Computed values

r²SCAN predicts that Ge3Si (space group P2/m) has an a-axis length of 6.528 angstrom, a b of 3.950 angstrom and a lattice constant c of 6.836 angstrom. PBEsol gives Fe at the Ru position in Ru2CoNi (space group Pmmm) (Fe doping level: 25%) an a-axis length of 2.538 angstrom, a b of 3.599 angstrom, a lattice constant c of 5.060 angstrom, a mean distance between the dopant and its 12 nearest neighbours of 2.532 angstrom and a relative change in volume per atom of -2.639 %. PBEsol gives HfZr2N3 (space group P-3m1) an a-axis length of 3.201 angstrom and a lattice constant c of 7.877 angstrom. r²SCAN gives Ge at the Al position (site 3 of 4) in ordered In0.2Al0.8P0.6As0.4 (space group Imm2) (substitution level 1/12) an a-axis length of 3.987 angstrom, a b of 4.002 angstrom, a lattice constant c of 28.13 angstrom, a mean distance between the dopant and its 4 nearest neighbours of 2.433 angstrom and a relative change in volume per atom of 0.309 %. rev-vdW-DF2 predicts that CdTeMoO6 (space group P-421m) has an a-axis length of 5.301 angstrom, a lattice constant c of 9.058 angstrom, a ρ of 5.637 g cm⁻³, a mean NN distance of 1.880 angstrom and an average layer spacing d_avg of 9.058 angstrom. Measurements on it find a = 5.286, c = 9.066 Å (293 K, diffraction) and a density of 5.682 g/cm³ (tetragonal, X-ray density from lattice parameters). PBE predicts that InGaAlAs3 (space group P3m1) has an a-axis length of 4.169 angstrom and a lattice constant c of 10.21 angstrom. PBEsol gives ordered Sn0.5Ge0.5O2 (space group P21/c) an a-axis length of 5.474 angstrom, a b of 4.637 angstrom, a lattice constant c of 5.486 angstrom, a ρ of 6.572 g cm⁻³, a mean NN distance of 1.919 angstrom and an angle between the a and c axes of the conventional cell of 112.1 degrees. r²SCAN gives RbAsF6 (space group R-3) an a-axis length of 7.462 angstrom and a lattice constant c of 7.483 angstrom. When it is measured, a = 7.497 Å (single crystal, single-crystal X-ray diffraction). PBEsol gives HCrO2 (space group Pm) an a-axis length of 4.732 angstrom, a b of 2.979 angstrom and a lattice constant c of 5.003 angstrom. PBEsol gives Pb at the Al position (site 4 of 4) in Al4Ga3P5As2 (space group R3m) (Pb doping level: 8.33%) an a-axis length of 3.930 angstrom, a lattice constant c of 67.17 angstrom, a mean distance between the dopant and its 4 nearest neighbours of 2.674 angstrom and a relative change in volume per atom of 1.807 %. r²SCAN gives Sn at the Sb position (site 1 of 3) in ordered InAs0.5Sb0.5 (space group P3m1) (substitution level 1/9) an a-axis length of 4.465 angstrom, a lattice constant c of 22.11 angstrom, a mean distance between the dopant and its 4 nearest neighbours of 2.767 angstrom and a relative change in volume per atom of -0.049 %. r²SCAN predicts that Mg4AsCl5 (space group P-62m) has an a-axis length of 7.465 angstrom, a lattice constant c of 5.146 angstrom, a ρ of 2.336 g cm⁻³, a mean NN distance of 2.518 angstrom and an average distance from Cl to its 3 nearest neighbors of 2.533 angstrom. PBEsol predicts that As substituting for P in zinc-blende GaP (space group F-43m) (1 in 16) has an a-axis length of 5.449 angstrom, a mean distance between the dopant and its 4 nearest neighbours of 2.424 angstrom and a relative change in volume per atom of 0.743 %. PBE predicts that Hf3Ge2 (space group P4/mbm) has an a-axis length of 7.157 angstrom and a lattice constant c of 3.701 angstrom. In experiments on it, a = 7.06, c = 3.72 Å (U3Si2 type). PBE predicts that N at the P position (next to 4 Ga) in ordered Ga0.75Al0.25P (space group Amm2) (substitution level 1/16) has an a-axis length of 3.858 angstrom, a b of 7.704 angstrom, a lattice constant c of 10.87 angstrom, a mean distance between the dopant and its 4 nearest neighbours of 2.077 angstrom and a relative change in volume per atom of -3.245 %. rVV10 gives VSnS4 (space group C2/m) an a-axis length of 12.80 angstrom, a b of 3.532 angstrom, a lattice constant c of 6.388 angstrom, a ρ of 3.942 g cm⁻³, a mean NN distance of 2.442 angstrom and an angle between the a and c axes of the conventional cell of 119.7 degrees.